First-principles data

Calculations on Cd5HgTe6 (space group No. 12) (at 1 GPa) with DFT (PBE) yield a unit-cell parameter a of 22.48 angstrom, a lattice parameter b of 4.286 angstrom, a cell parameter along the c axis of 7.608 angstrom, a mass density of 7.286 g cm⁻³, a mean nearest-neighbor separation of 2.904 angstrom and a shortest bond length from Te to its first coordination sphere of 2.742 angstrom.
With DFT (PBEsol), we obtain for W3MoO12 (space group No. 107) (-0.5% biaxial strain in the (001) plane) a unit-cell parameter a of 7.487 angstrom, a cell parameter along the c axis of 7.913 angstrom, a mass density of 6.286 g cm⁻³, a mean nearest-neighbor separation of 1.821 angstrom, a shortest bond length from W to its first coordination sphere of 1.750 angstrom and a distance from tungsten to the furthest atom in its first coordination sphere of 1.897 angstrom.
Calculations on Pb2SeTe (space group No. 166) with DFT (PBEsol) yield a unit-cell parameter a of 4.426 angstrom, a cell parameter along the c axis of 21.66 angstrom, a mass density of 8.417 g cm⁻³ and a mean nearest-neighbor separation of 3.096 angstrom.
When unstrained YB2 (AlB2 type, P6/mmm) is measured, the density is 5.07 g/cm³ (X-ray density). When unstrained YB2 (hexagonal, P6/mmm) is measured, a = 3.298, c = 3.843 Å. With DFT (PBE), we obtain for AlB2-type yttrium diboride (space group No. 191) (-2% biaxial strain in the (0001) plane) a unit-cell parameter a of 3.230 angstrom, a cell parameter along the c axis of 3.893 angstrom, a mass density of 5.218 g cm⁻³, a mean nearest-neighbor separation of 2.142 angstrom, a shortest bond length from B to its first coordination sphere of 1.865 angstrom and a distance from boron to the furthest atom in its first coordination sphere of 1.865 angstrom.
Calculations on HfTiSe4 (space group No. 115) with DFT (PBE) yield a unit-cell parameter a of 4.542 angstrom, a cell parameter along the c axis of 6.622 angstrom, a mass density of 6.591 g cm⁻³ and a mean nearest-neighbor separation of 2.627 angstrom.
Experiment gives unstrained LaGaO3 (perovskite, Pnma) a density of 7.208 g/cm³ (from unit-cell volume). With DFT (PBEsol), we obtain for lanthanum gallate (LaGaO3) (space group No. 74) (-0.8% biaxial strain in the (010) plane) a unit-cell parameter a of 5.426 angstrom, a lattice parameter b of 7.798 angstrom, a cell parameter along the c axis of 5.493 angstrom, a mass density of 7.335 g cm⁻³, a mean nearest-neighbor separation of 2.048 angstrom and a shortest bond length from Ga to its first coordination sphere of 1.959 angstrom.
Calculations on In2CO (space group No. 166) (-1.6% uniaxial strain along [0001]) with DFT (PBE) yield a unit-cell parameter a of 3.440 angstrom, a cell parameter along the c axis of 16.26 angstrom, a mass density of 7.701 g cm⁻³, a mean nearest-neighbor separation of 2.376 angstrom, a shortest bond length from O to its first coordination sphere of 2.466 angstrom and a distance from oxygen to the furthest atom in its first coordination sphere of 2.466 angstrom.
When MnSnTa2O8 (wodginite, C2/c) is measured, the density is 7.69 g/cm³ (single crystal, natural mineral). Calculations on MnSnTa2O8 (space group No. 12) with DFT (PBEsol) yield a unit-cell parameter a of 8.794 angstrom, a lattice parameter b of 5.936 angstrom, a cell parameter along the c axis of 6.612 angstrom, a mass density of 6.392 g cm⁻³, a mean nearest-neighbor separation of 1.878 angstrom and a conventional-cell β of 92.70 °.
Experiment gives Y2O3 (Ia-3) a = 10.603 Å (cubic) and a density of 5061 kg/m³ (single crystal, 300 K). Calculations on cubic yttrium oxide (space group No. 206) with DFT (PBE) yield a unit-cell parameter a of 10.66 angstrom, a mass density of 4.950 g cm⁻³ and a mean nearest-neighbor separation of 2.264 angstrom.
With DFT (LDA), we obtain for TaNbO5 (space group No. 6) (+1% uniaxial strain along [001]) a unit-cell parameter a of 3.789 angstrom, a cell parameter along the c axis of 6.781 angstrom, a mass density of 6.298 g cm⁻³, a distance from oxygen to the furthest atom in its first coordination sphere of 2.230 angstrom and a strain averaged over the two transverse directions of -0.416 %.
With DFT (PBE), we obtain for TaNb3Co8 (space group R3m) (+1.6% uniaxial strain along [0001]) a unit-cell parameter a of 4.733 angstrom, a cell parameter along the c axis of 23.64 angstrom, a mass density of 10.11 g cm⁻³, a mean nearest-neighbor separation of 2.501 angstrom, a shortest bond length from Co to its first coordination sphere of 2.356 angstrom and a distance from cobalt to the furthest atom in its first coordination sphere of 2.403 angstrom.
In experiments on WN (P-6m2), a = 2.893, c = 2.826 Å (simple hexagonal, 298 K) and the density is 15940 kg/m³ (hexagonal). Calculations on hexagonal tungsten mononitride (space group No. 187) with DFT (PBEsol) yield a unit-cell parameter a of 2.847 angstrom, a cell parameter along the c axis of 2.878 angstrom, a mass density of 16.26 g cm⁻³, a mean nearest-neighbor separation of 2.185 angstrom, a shortest bond length from N to its first coordination sphere of 2.185 angstrom and a distance from nitrogen to the furthest atom in its first coordination sphere of 2.185 angstrom.
With DFT (PBE), we obtain for Mo2CoNiP2 (space group No. 189) (+0.5% biaxial strain in the (0001) plane) a unit-cell parameter a of 5.837 angstrom, a cell parameter along the c axis of 7.528 angstrom, a mass density of 8.332 g cm⁻³, a mean nearest-neighbor separation of 2.292 angstrom, a shortest bond length from P to its first coordination sphere of 2.201 angstrom and a distance from phosphorus to the furthest atom in its first coordination sphere of 2.427 angstrom.
With DFT (PBE), we obtain for LiRh3 (space group No. 44) (+0.8% biaxial strain in the (100) plane) a unit-cell parameter a of 2.666 angstrom, a lattice parameter b of 8.721 angstrom, a cell parameter along the c axis of 4.718 angstrom, a mass density of 9.557 g cm⁻³, a mean nearest-neighbor separation of 2.615 angstrom and a shortest bond length from Rh to its first coordination sphere of 2.600 angstrom.
With PBE+D3(BJ), we obtain for WMo3S6Se2 (space group No. 156) (+3% biaxial strain in the (0001) plane) a unit-cell parameter a of 3.275 angstrom, a cell parameter along the c axis of 24.23 angstrom, a mass density of 6.067 g cm⁻³, a mean nearest-neighbor separation of 2.445 angstrom, a shortest bond length from S to its first coordination sphere of 2.419 angstrom and a distance from sulfur to the furthest atom in its first coordination sphere of 2.435 angstrom.
With DFT (PBEsol), we obtain for YSc2In3N6 (space group No. 8) a unit-cell parameter a of 16.88 angstrom, a lattice parameter b of 3.292 angstrom, a cell parameter along the c axis of 5.653 angstrom, a mass density of 6.808 g cm⁻³, a mean nearest-neighbor separation of 2.269 angstrom and a conventional-cell β of 109.4 °.
Measurements on LaNi2 (Fd-3m) find a = 7.247 Å (diffraction). Calculations on C15 LaNi2 with DFT (PBE) yield a unit-cell parameter a of 7.376 angstrom, a mass density of 8.486 g cm⁻³, a mean nearest-neighbor separation of 2.758 angstrom, a shortest bond length from Ni to its first coordination sphere of 2.608 angstrom and a distance from nickel to the furthest atom in its first coordination sphere of 2.608 angstrom.
Calculations on InAl2As3 (space group No. 156) with DFT (PBEsol) yield a unit-cell parameter a of 4.110 angstrom, a cell parameter along the c axis of 10.08 angstrom, a mass density of 4.433 g cm⁻³ and a mean nearest-neighbor separation of 2.482 angstrom.
With DFT (PBEsol), we obtain for PtNiGeSi (space group No. 6) (+2% biaxial strain in the (100) plane) a unit-cell parameter a of 5.377 angstrom, a lattice parameter b of 3.543 angstrom, a cell parameter along the c axis of 5.993 angstrom, a mass density of 10.31 g cm⁻³, a mean nearest-neighbor separation of 2.369 angstrom and a shortest bond length from Pt to its first coordination sphere of 2.378 angstrom.
Measurements on Na2CrO4 (Cmcm) find a = 5.862, b = 9.251, c = 7.145 Å (diffraction, on the paper's own axes) and a density of 2.723 g/cm³ (given as specific gravity). Calculations on Na2CrO4 (space group Cmcm) with DFT (PBEsol) yield a unit-cell parameter a of 5.860 angstrom, a lattice parameter b of 9.213 angstrom, a cell parameter along the c axis of 7.096 angstrom, a mass density of 2.808 g cm⁻³ and a mean nearest-neighbor separation of 1.837 angstrom.
With DFT (r2SCAN), we obtain for AuCuSn2 (space group No. 156) (-3.6% biaxial strain in the (0001) plane) a unit-cell parameter a of 4.103 angstrom, a cell parameter along the c axis of 16.36 angstrom, a mass density of 10.40 g cm⁻³, a mean nearest-neighbor separation of 2.662 angstrom, a shortest bond length from Au to its first coordination sphere of 2.709 angstrom and a distance from gold to the furthest atom in its first coordination sphere of 2.996 angstrom.
Calculations on Ag4Se3 (space group R-3m) with DFT (PBEsol) yield a unit-cell parameter a of 4.027 angstrom, a cell parameter along the c axis of 29.99 angstrom, a mass density of 7.907 g cm⁻³ and a mean nearest-neighbor separation of 2.696 angstrom.
In experiments on unstrained Ba3ZrRu2O9 (P63/mmc), a = 5.783, c = 14.251 Å (diffraction). With DFT (PBEsol), we obtain for Ba3ZrRu2O9 (space group No. 194) (-1.2% biaxial strain in the (0001) plane) a unit-cell parameter a of 5.690 angstrom, a cell parameter along the c axis of 14.37 angstrom, a mass density of 7.003 g cm⁻³, a mean nearest-neighbor separation of 2.157 angstrom, a shortest bond length from O to its first coordination sphere of 1.973 angstrom and a distance from oxygen to the furthest atom in its first coordination sphere of 2.067 angstrom.
Calculations on MnBN2 (space group No. 164) (at 8 GPa) with rev-vdW-DF2 yield a unit-cell parameter a of 2.582 angstrom, a cell parameter along the c axis of 12.09 angstrom, a mass density of 4.458 g cm⁻³ and a mean nearest-neighbor separation of 1.622 angstrom.